Calculated properties

Compound & Symmetry & Case & Theory & Remark & Result & observed \\
\hline
La3Mo2O10 & P1 & - & r²SCAN+U & - & ρ_calc 5.93 g/cm^3; energy above the convex hull of competing phases 47 meV atom⁻¹ & - \\
CsLaSe2 & R-3m & - & r²SCAN & - & average volume per atom 36.5 Å³ per atom & - \\
Laves phase Ti2Ni3Si & - & - & r²SCAN & - & calculated VBM–CBM gap 0.00 eV & - \\
orthorhombic GeS & Pnma & gap: HSE06, wavelength: 589, thickness: 500 & r²SCAN+rVV10 with independent particles and HSE06's gap & - & polarization-dependent absorption edge shift 0.48 eV; α(589 nm) 0.38 per μm; photovoltaic efficiency limit for an absorber thickness of 500 nm 14.8 %; independent-particle electronic dielectric constant 10.34 & electronic permittivity 14.8 (along c) \\
CaNiZn & P-62m & - & r²SCAN & - & E_form -0.16 eV/atom & - \\
LiBa2Ag3Bi4 & P-4m2 & - & r²SCAN, for its lowest face & - & surface formation energy per unit area 0.47 J m⁻²; Φ 3.93 eV & - \\
M'-LuTaO4 & P2/c & - & G₀W₀@r²SCAN (with r²SCAN's spin-orbit coupling added) & - & calculated min. direct gap (G0W0, incl. SOC) 6.57 eV; calculated difference between the direct and fundamental band gaps (G0W0+SOC) 0.32 eV & - \\
CsK2Ag3As2(0001) surface & R-3m & - & r²SCAN+rVV10 & may be polar & surface energy γ 0.52 J m⁻² & - \\